Calculated properties

Task: estimate the DFT (r2SCAN) result for Pd replacing Ni in hexagonal Ni2SrGe (P6_3/mmc) (1-in-16 replacement).
Answer: lattice constant a 4.117 Å, lattice constant c 10.47 Å, mean distance from the doped site to its 6 nearest neighbours 2.539 Å and change in volume per atom 1.028 %

Task: estimate the DFT (r2SCAN) result for tetragonal RhNbZr2 (P4/mmm).
Answer: lattice constant a 3.310 Å and lattice constant c 6.904 Å

Q: What does DFT (r2SCAN) give for Zn replacing Ag in orthorhombic Sn2AuCu4Ag (Amm2) (1-in-4 replacement)?
A: The lattice constant a is 4.379 Å, the lattice constant b is 5.913 Å, the lattice constant c is 9.671 Å, the mean distance from the doped site to its 12 nearest neighbours is 2.779 Å and the change in volume per atom is -0.396 %.

Q: What does DFT (r2SCAN) give for orthorhombic Sn3Ge5C2 (Imm2)?
A: The lattice constant a is 3.866 Å, the lattice constant b is 3.886 Å, the lattice constant c is 28.18 Å, the density is 5.829 g/cm³, the mean distance to the nearest neighbour is 2.326 Å and the shortest distance between two atoms is 2.180 Å.

Q: What does DFT (r2SCAN) give for Ge replacing Cd in rock-salt CdO (1-in-16 replacement)?
A: The lattice constant a is 4.705 Å, the mean distance from the doped site to its 6 nearest neighbours is 1.961 Å and the change in volume per atom is -0.046 %.

Task: estimate the DFT (r2SCAN) result for monoclinic Zn3MgSTe3 (Pm).
Answer: lattice constant a 7.339 Å, lattice constant b 4.244 Å and lattice constant c 7.409 Å

Q: What does DFT (r2SCAN) give for triclinic V2Bi4O11 (P-1)?
A: The lattice constant a is 5.665 Å, the lattice constant b is 5.674 Å and the lattice constant c is 8.168 Å.

Q: What does DFT (r2SCAN) give for Sn replacing As in rhombohedral CdNa4As2 (R-3m) (1-in-14 replacement)?
A: The lattice constant a is 5.128 Å, the lattice constant c is 26.49 Å, the mean distance from the doped site to its nearest neighbour is 2.666 Å and the change in volume per atom is 1.581 %.

Task: estimate the DFT (r2SCAN) result for stannite SnHgCu2S4.
Answer: lattice constant a 5.591 Å and lattice constant c 10.91 Å
When it is measured, a = 5.58 Å (tetragonal).

Task: estimate the DFT (r2SCAN) result for hexagonal InAu2Sr (P6_3/mmc).
Answer: lattice constant a 4.768 Å, lattice constant c 10.10 Å, density 9.959 g/cm³, mean distance to the nearest neighbour 2.948 Å and shortest distance between two atoms 2.847 Å

Q: What does hybrid DFT (HSE06) give for monoclinic AlGa2BAs4 (Cm)?
A: The lattice constant a is 12.77 Å, the lattice constant b is 3.840 Å, the lattice constant c is 6.738 Å, the density is 4.860 g/cm³, the mean distance to the nearest neighbour is 2.271 Å and the β of the conventional cell is 99.52 °.

Q: What does DFT (PBEsol) give for trigonal Al3Co4Ti2 (P-3m1)?
A: The lattice constant a is 4.079 Å and the lattice constant c is 7.694 Å.

Task: estimate the DFT (r2SCAN) result for Sr replacing Y (next to 2 Al, 10 Y and 1 Zn) in triclinic Al2ZnY8 (P-1) (1-in-24 replacement).
Answer: lattice constant a 5.099 Å, lattice constant b 6.770 Å, lattice constant c 9.628 Å, mean distance from the doped site to its 13 nearest neighbours 3.618 Å and change in volume per atom 1.353 %

Task: estimate the DFT (PBEsol) result for Ga replacing Al (site 2 of 2) in monoclinic Al2InSc3N6 (Pm) (1-in-8 replacement).
Answer: lattice constant a 4.454 Å, lattice constant b 4.429 Å, lattice constant c 6.838 Å, mean distance from the doped site to its 6 nearest neighbours 2.209 Å and change in volume per atom 0.437 %

Task: estimate the DFT (r2SCAN) result for Pb replacing Ga in rhombohedral Al2GaB2As5 (R3m) (1-in-4 replacement).
Answer: lattice constant a 3.786 Å, lattice constant c 47.23 Å, mean distance from the doped site to its 4 nearest neighbours 2.664 Å and change in volume per atom 2.080 %

Task: estimate the DFT (PBEsol) result for Ru replacing Fe (site 1 of 2) in hexagonal Co3Fe2 (P-6m2) (dopant: Ru, 6.25%) (remark: doubtful).
Answer: lattice constant a 2.454 Å, lattice constant c 19.65 Å, mean distance from the doped site to its 12 nearest neighbours 2.449 Å and change in volume per atom 0.705 %

Q: What does DFT (PBEsol) give for tetragonal CuUPO (P4/nmm)?
A: The lattice constant a is 3.700 Å and the lattice constant c is 8.141 Å.
In experiments on it, a = 3.793 Å.

Task: estimate the DFT (r2SCAN) result for orthorhombic Cu10MgSr (Pmmm).
Answer: lattice constant a 4.023 Å, lattice constant b 5.007 Å and lattice constant c 8.691 Å

Task: estimate the DFT (r2SCAN) result for rhombohedral Ru2CaBaO8 (R-3).
Answer: lattice constant a 5.374 Å and lattice constant c 22.23 Å

Task: estimate the DFT (r2SCAN) result for Hf replacing Zr in rhombohedral ZrCrCN (R3m) (dopant: Hf, 25%) (remark: not the ground state).
Answer: lattice constant a 3.183 Å, lattice constant c 14.84 Å, mean distance from the doped site to its 6 nearest neighbours 2.247 Å and change in volume per atom -0.469 %

Task: estimate the DFT (r2SCAN) result for Cu substituting for Ni (next to 4 C) in CsNiC2N2Cl (I4/mmm) (1 in 4).
Answer: lattice constant a 7.196 Å, lattice constant c 10.86 Å, mean distance from the doped site to its 4 nearest neighbours 1.951 Å and change in volume per atom 1.213 %

Task: estimate the DFT (r2SCAN) result for CoSn4 (I41/acd).
Answer: lattice constant a 6.157 Å, lattice constant c 23.73 Å, density 7.882 g/cm³, mean distance to the nearest neighbour 2.663 Å and shortest distance between two atoms 2.663 Å

Q: What does r2SCAN+D3(BJ) give for Te substituting for I (5-fold site) in KSnFI2 (P21/m) (1 in 12)?
A: The lattice constant a is 8.294 Å, the lattice constant b is 4.467 Å, the lattice constant c is 9.137 Å, the mean distance from the doped site to its 2 nearest neighbours is 2.908 Å and the change in volume per atom is -0.311 %.

Task: estimate the DFT (r2SCAN) result for monoclinic Al4AuZnY2 (Pm).
Answer: lattice constant a 4.380 Å, lattice constant b 6.776 Å, lattice constant c 5.611 Å, density 5.939 g/cm³, mean distance to the nearest neighbour 2.742 Å and mean distance from Zn to its 9 nearest neighbours 2.816 Å

Task: estimate the DFT (r2SCAN) result for As replacing Se in rhombohedral Pb2SeTe (R3m) (1-in-7 replacement).
Answer: lattice constant a 4.353 Å, lattice constant c 24.06 Å, mean distance from the doped site to its 6 nearest neighbours 3.095 Å and change in volume per atom -1.629 %

Q: What does DFT (r2SCAN) give for rhombohedral Ga2CoFe4 (R-3m)?
A: The lattice constant a is 4.098 Å and the lattice constant c is 17.49 Å.

Q: What does DFT (r2SCAN) give for monoclinic Sn2Zn2Ba3 (C2/m)?
A: The lattice constant a is 12.63 Å, the lattice constant b is 5.093 Å and the lattice constant c is 8.254 Å.

Q: What does hybrid DFT (HSE06) give for wurtsalt ZrZnN2?
A: The lattice constant a is 3.271 Å, the lattice constant c is 5.285 Å, the density is 6.259 g/cm³, the mean distance to the nearest neighbour is 2.040 Å and the shortest distance between two atoms is 1.944 Å.

Task: estimate the DFT (r2SCAN) result for trigonal Y2Cu2GeSn (P3m1).
Answer: lattice constant a 4.384 Å, lattice constant c 7.270 Å, density 6.812 g/cm³, mean distance to the nearest neighbour 2.697 Å and shortest distance between two atoms 2.586 Å

Q: What does r2SCAN+D3(BJ) give for S substituting for Br in PdSe6Br2 (P-1) (1 in 6)?
A: The lattice constant a is 4.421 Å, the lattice constant b is 7.506 Å, the lattice constant c is 7.898 Å, the mean distance from the doped site to its nearest neighbour is 2.193 Å and the change in volume per atom is -1.161 %.

Task: estimate the hybrid DFT (HSE06) result for orthorhombic AlBiO3 (Pcca).
Answer: lattice constant a 5.340 Å, lattice constant b 5.033 Å, lattice constant c 9.948 Å, density 7.054 g/cm³, mean distance to the nearest neighbour 1.852 Å and shortest distance between two atoms 1.779 Å
Measurements on AlBiO3 (perovskite, R3c) find a density of 8.201 g/cm³ (from unit-cell volume).

Task: estimate the DFT (r2SCAN) result for orthorhombic Al3Ga4P7 (Imm2).
Answer: lattice constant a 3.865 Å, lattice constant b 27.05 Å and lattice constant c 5.462 Å